DFT results

DFT (PBEsol) run on Zn2GaAl3O8 in R-3m finished: heat of formation = -2.52 eV atom⁻¹
DFT (PBEsol) run on Co4HfZrNi4 in Cmmm finished: heat of formation = -0.09 eV atom⁻¹
DFT (PBEsol) run on Ag2Cu3NiSn2 in Pm finished: heat of formation = -0.01 eV atom⁻¹
PET-OMat-S+D3(BJ) (machine-learned potential) run on BaPbTi2O6 in I4mm, -0.8% biaxial strain in the (001) plane finished: strain energy = 0.975 meV/atom, average in-plane normal stress (+ tensile, − compressive) = -1.419 GPa
rev-vdW-DF2 run on cubic perovskite PbMoO3, pressure: 2 GPa finished: average volume per atom = 13.0 A^3/atom
DFT (PBEsol) run on Li2Cl3 in R-3c, fixed Ag2Cl3 cell finished: N(E) within ~0.2 eV of E_F = 1.397 states/eV per atom
CHGNet 0.3.0+D3(BJ) (machine-learned potential) run on α-quartz silicon dioxide in P3_221, +1% uniaxial strain parallel to [1-100] finished: strain energy = 0.230 meV/atom, tension-positive uniaxial stress = 0.649 GPa
hybrid DFT (HSE06) run on CoNiSi in F-43m finished: magnetic moment = 0.75 μB per atom
GFN1-xTB (tight binding) run on Ge7C in P3m1 finished: average volume per atom = 21.5 A^3/atom
DFT (PBEsol) run on ordered AlP0.5As0.5 in R3m, -0.5% uniaxial strain parallel to [1-100] finished: average volume per atom = 21.6 A^3/atom
LAK run on wurtzite CdSe in P63mc finished: calculated smallest direct gap = 1.270 eV; vs experiment: band gap = 1.7 eV (300 K)
DFT (PBE) run on ZrTa4C5 in R-3m finished: N(E) within ~0.2 eV of E_F = 0.281 states/eV per atom
GFN1-xTB (tight binding) run on B3P2As in Imm2 (remark: without LO-TO splitting) finished: highest optical phonon frequency at Γ = 762 cm-1
GFN1-xTB (tight binding) run on ordered Sn0.25Si0.75C in Amm2, +4.5% uniaxial strain parallel to [001] finished: strain energy = 15.65 meV/atom, tension-positive uniaxial stress = 9.793 GPa
DFT (PBE) run on HoNi2Ge in Pnma finished: heat of formation = -0.64 eV atom⁻¹
MACE-MPA-0 (machine-learned potential) run on α-manganese(II) sulfide, biaxially strained by -1.2% in the (001) plane (remark: not the ground state) finished: average volume per atom = 16.5 A^3/atom; vs experiment: unstrained MnS (Fm-3m): volume = 17.82 Å³/atom (diffraction)
DFT (PBEsol) run on SiSn in P-6m2 finished: average volume per atom = 26.8 A^3/atom
DFT (r2SCAN) run on Bi2TaPO8 in Cm (remark: doubtful: it includes the strain energy of another functional's geometry) finished: heat of formation = -2.04 eV atom⁻¹
DFT (PBEsol) run on Cs2PbSnBr5Cl in Amm2 finished: directional harmonic mean hole mass ⟨1/m_h*⟩⁻¹ = 0.086 m₀
DFT (PBE) run on Ca3Cu2O4Cl2 in I4/mmm, biaxially strained by -0.5% in the (001) plane (remark: doubtful) finished: N(E) within ~0.4 eV of E_F = 0.144 states/eV per atom
LDA (VWN) run on Ti2AlC MAX phase finished: N(E) within ~0.2 eV of E_F = 0.350 states/eV per atom
GW (G0W0@PBE) run on ordered Si0.5Ge0.5 in P-6m2, biaxially strained by -0.5% in the (10-10) plane finished: calculated band-gap energy = 0.79 eV; vs experiment: Si0.5Ge0.5 (alloy, amorphous): optical gap = 1.43 eV (film, hydrogenated a-Si,Ge:H, about 50 at.% Ge, magnetron sputtered, Tauc plot)
DFT (PBE) run on Y3Sc2AlN6 in P3m1, P3m1 configuration, 14% heteroatomic pairs finished: a-axis length = 3.300 angstrom, unit-cell parameter c = 16.05 angstrom, D_calc = 5.130 g/cm^3, mean nearest-neighbour distance = 2.312 angstrom
AM05 run on MnBi (manganese bismuth) in P6_3/mmc, biaxially strained by -2.25% in the (11-20) plane finished: average volume per atom = 21.2 A^3/atom